Simulation summary

At the r²SCAN level, TiZn [Fd-3m] shows a volume per atom of 15.6 Å³ per atom. As measured, La2MoO6 (I-42m) has a volume of 14.85 Å³/atom (diffraction). At the r²SCAN level, La2MoO6 [I41/acd] shows a volume per atom of 15.0 Å³ per atom. According to r²SCAN, OsNb15N20 [Cm] has a volume per atom of 11.2 Å³ per atom. Measurements on WSi2 (I4/mmm) find a volume of 13.48 Å³/atom (diffraction). At the r2SCAN+rVV10 level, C40 WSi2 (ISPIN = 1) shows a volume per atom of 13.3 Å³ per atom. At the r²SCAN level, Dy2Cd7 [P-3m1] shows a volume per atom of 22.6 Å³ per atom. In the lab, InTaO4 (P2/c) shows a volume of 11.98 Å³/atom (diffraction). At the r²SCAN level, InTaO4 [Cmmm] shows a volume per atom of 12.3 Å³ per atom. According to r²SCAN, Rb2CN2 [C2/m] has a volume per atom of 20.6 Å³ per atom. At the r²SCAN level, La6CoPd2 [P-62m] shows a volume per atom of 27.6 Å³ per atom. According to HSEsol, Pb7ZnSn8Te16 [Cm] has a volume per atom of 32.3 Å³ per atom. At the GGA-PBEsol level, LaVGe3 [P63/mmc] shows a volume per atom of 18.7 Å³ per atom. At the r²SCAN level, TlAc3O6 [Cmc21] shows a volume per atom of 18.4 Å³ per atom. Experiment gives Na2Zn(PO4)(OH) (P21/c) a volume of 11.90 Å³/atom (298 K, diffraction). At the r²SCAN level, Na2Zn(PO4)(OH) [P21/c] shows a volume per atom of 11.7 Å³ per atom. According to r²SCAN, AgSc16Mo7O48 [Fmmm] has a volume per atom of 11.7 Å³ per atom. According to HSE, CaIn2O4 [P-6] has a volume per atom of 12.7 Å³ per atom. According to r²SCAN, Hf2TaN4 [Fd-3m] has a volume per atom of 12.7 Å³ per atom. According to r2SCAN+rVV10, Fe2VSe3 [Pmmn] has a volume per atom of 20.3 Å³ per atom. According to r²SCAN, Mg2CdZn2S5 [I-4m2] has a volume per atom of 21.8 Å³ per atom. According to r²SCAN, PrMnO4 [P21/c] has a volume per atom of 13.4 Å³ per atom. At the r2SCAN0 level, Sr7CrZr8(BO3)16 [P-1] shows a volume per atom of 11.9 Å³ per atom. According to r2SCAN+D4, Zr2TaTe6 [C2/m] has a volume per atom of 30.1 Å³ per atom. At the r²SCAN level, La2Co2Ge2C [C2/m] shows a volume per atom of 18.4 Å³ per atom. According to r2SCAN+rVV10, Ra3Sb4 [Fdd2] has a volume per atom of 42.7 Å³ per atom. Measurements on Cs2S3 (Cmc21) find a volume of 34.21 Å³/atom (diffraction). At the r2SCAN+rVV10 level, Cs2S3 [Cmc21] shows a volume per atom of 33.4 Å³ per atom. At the r²SCAN level, Zr27Ti26WC54 [P-1] shows a volume per atom of 11.6 Å³ per atom. At the r²SCAN level, PtAu2 [P-3m1] shows a volume per atom of 16.7 Å³ per atom. According to r²SCAN, TiTaGe [P4/nmm] has a volume per atom of 17.0 Å³ per atom. According to r²SCAN, TaMn3Ni12 [P4/mmm] has a volume per atom of 11.4 Å³ per atom. At the HSE level, NiFe8Ga7Te8O48 [C2] shows a volume per atom of 10.5 Å³ per atom. At the r²SCAN level, InGaS3 [P61] shows a volume per atom of 23.9 Å³ per atom. According to HSEsol, Y18Cu6TiSi5S42 [R3] has a volume per atom of 19.4 Å³ per atom. When V6O13 (Pc) is measured, the volume is 11.52 Å³/atom (95 K, diffraction). According to HSE, V6O13 [C2] has a volume per atom of 11.4 Å³ per atom. Measurements on ZrMo2O8 (C2/c) find a volume of 13.00 Å³/atom (diffraction). According to r²SCAN, monoclinic ZrMo2O8 [C2/c] has a volume per atom of 13.1 Å³ per atom.